According to DFT (r2SCAN), Hg3ZnS2Te2 in P3m1 (-2.4% biaxial strain in the (0001) plane) has a mean atomic volume of 28.1 Å³/atom.
At the PET-OMAD-S+D3(BJ) (machine-learned potential) level, B7N3P3As in Imm2 shows a mean atomic volume of 9.1 Å³/atom.
According to PET-OMat-S (machine-learned potential), Ti2NbSb in Ama2 has a mean atomic volume of 18.1 Å³/atom.
According to CHGNet 0.3.0 (machine-learned potential), ZnTl3AsSe4 in P1 (+1% (001) biaxial strain) (remark: doubtful: it relaxed to a cell whose proportions differ from the given one's by over 8%) has a mean atomic volume of 30.3 Å³/atom.
According to r2SCAN+SOC, Y5ScIr3Pd3 in Imm2 has a mean atomic volume of 20.0 Å³/atom.
At the DFT (PBEsol) level, In2Ga5N5Sb2 in R3m shows a mean atomic volume of 16.2 Å³/atom.
At the DFT (PBEsol) level, PbO2 (lead(IV) oxide) in Fm-3m shows a mean atomic volume of 12.6 Å³/atom. In experiments on PbO2 (P42/mnm), the volume is 13.87 Å³/atom (diffraction).
At the PET-OMAD-S (machine-learned potential) level, Ga5Al2N7 in Imm2 (ordered Imm2 structure with 29% unlike-atom pairs) shows a mean atomic volume of 11.1 Å³/atom.
According to r2SCAN+rVV10, YCo2NiGa4 in R-3m (-0.5% uniaxial strain along [0001]) has a mean atomic volume of 14.6 Å³/atom.
According to DFT (PBEsol), BaVNiP2 in I-4m2 (+2% (001) biaxial strain) has a mean atomic volume of 19.0 Å³/atom.
At the hybrid DFT (HSE06) level, UAg2 in Cmcm shows a mean atomic volume of 23.7 Å³/atom.
At the DFT (PBEsol) level, La10Ag8ZnCu in I4/mmm shows a mean atomic volume of 25.9 Å³/atom.
At the HISS level, Ba4Co in Pm-3m shows a mean atomic volume of 48.3 Å³/atom.
According to DFT (PBEsol), wurtzite-derived beta-copper gallium oxide (uniaxial strain ε = -0.8% along [001]) has a mean atomic volume of 11.6 Å³/atom. As measured, unstrained CuGaO2 (Pna21) has a volume of 11.90 Å³/atom (293 K, diffraction).
At the PET-OMat-S (machine-learned potential) level, TlCuGa2Te4 in I-42m shows a mean atomic volume of 34.0 Å³/atom.
At the DFT (r2SCAN) level, BaSrAl4Se4Te4 in C222 shows a mean atomic volume of 32.0 Å³/atom.
According to PET-OMat-S+D3(BJ) (machine-learned potential), C4H9NO2Se in P-1 (at a pressure of 6 GPa) has a mean atomic volume of 7.3 Å³/atom.
At the DFT (PBEsol) level, ScPtCo2 in P4/mmm (remark: doubtful: it relaxed to a cell whose proportions differ from the given one's by over 8%) shows a mean atomic volume of 13.5 Å³/atom.
According to DFT (PBEsol), Cu3AgO4 in Pmmm has a mean atomic volume of 11.5 Å³/atom.
At the SevenNet-l3i5 (machine-learned potential) level, Bi3SbO2S4 in Cm shows a mean atomic volume of 23.8 Å³/atom.
According to PET-OMat-S (machine-learned potential), ZnAlSbSe in R3m has a mean atomic volume of 27.1 Å³/atom.
According to DFT (r2SCAN), Y2Hg2In in P4/mbm (-4.5% (100) biaxial strain) has a mean atomic volume of 24.7 Å³/atom.
According to PET-MAD-S 1.6 (machine-learned potential), WTeO6 in Cmmm (-1.6% (100) biaxial strain) has a mean atomic volume of 14.3 Å³/atom.
At the rVV10 level, C8H18N2Te4 in C2/m (at 0.5 GPa) shows a mean atomic volume of 12.4 Å³/atom.
According to PET-OMat-S (machine-learned potential), Zr3Ti2VCu2 in C2 has a mean atomic volume of 17.5 Å³/atom.
At the DFT (r2SCAN) level, Mo3GaC2 in P63/mmc shows a mean atomic volume of 12.4 Å³/atom.
According to DFT (PBEsol), CrMnCo4Al2 in P4/mmm has a mean atomic volume of 11.2 Å³/atom.
According to DFT (r2SCAN), La4Cu4As3P in Imm2 (at 6 GPa) has a mean atomic volume of 19.9 Å³/atom.
At the DFT (r2SCAN) level, Pt2Ni2AgRu3 in I4mm shows a mean atomic volume of 13.6 Å³/atom.
According to DFT (r2SCAN), NaNbS2 in P-6m2 has a mean atomic volume of 18.0 Å³/atom. When NaNbS2 (P63/mmc) is measured, the volume is 17.81 Å³/atom (diffraction).
At the AM05 level, ZnAl2B6 in P6/mmm shows a mean atomic volume of 8.5 Å³/atom.
According to GAM, NiSiP2 in P-4m2 has a mean atomic volume of 16.8 Å³/atom.